Computed values

SnMoSe3Te, sheet by HSE03 -> calculated E_g 0.0 eV
Sn2STe, sheet, +1% biaxial strain in its plane by GGA-PBE -> calculated E_g 0.7 eV
CaZn3O4 (P3m1) by LAK -> calculated E_g 1.7 eV
AlBNP (P3m1), -2% equibiaxial strain in (0001) by HSE06@PBE -> calculated E_g 1.8 eV
calomel (HgCl), +2% equibiaxial strain in (100) by HSE06@PBE -> calculated E_g 3.2 eV [lab value: unstrained HgCl (I4/mmm): band gap = 3.5 eV]
BaZrO3 (I4/mcm), -1.5% uniaxial strain along [001], other dimensions held by HSE06@PBE -> calculated E_g 5.1 eV [lab value: unstrained BaZrO3 (cubic perovskite, Pm-3m): band gap = 4.8 eV (powder, UV-visible spectroscopy)]
Co3Al5 (Pm), -1% equibiaxial strain in (001) by GGA-PBEsol -> calculated E_g 0.0 eV
anti-Ruddlesden-Popper Ca4P2O by HSE06@PBE -> calculated E_g 2.1 eV
RuCo5 (P2/m), -0.5% axial strain in the [010] direction by GGA-PBE -> calculated E_g 0.0 eV
Hg4Se3S (P-43m), lattice parameters set to Cd4Se3S values by HSE06 -> calculated E_g 0.0 eV
Fe3Co2Ni (Cmmm), -3% axial strain in the [100] direction by GGA-PBEsol -> calculated E_g 0.0 eV
Ta2SiGe (Immm) by LAK -> calculated E_g 0.0 eV
wurtzite MgTe, pressurized to 2 GPa by HSE06@PBE -> calculated E_g 3.5 eV [lab value: MgTe (β, wurtzite, P63mc) at ambient pressure: band gap = 3.49 eV (direct)]
Nb3Co3SnGeSi2 (Pm), -1% axial strain in the [100] direction by rev-vdW-DF2 -> calculated E_g 0.0 eV
TaHf2N3 (Cm) by optB88-vdW -> calculated E_g 0.0 eV
InAlO3 (C2/m) by HSE06 -> calculated E_g 3.9 eV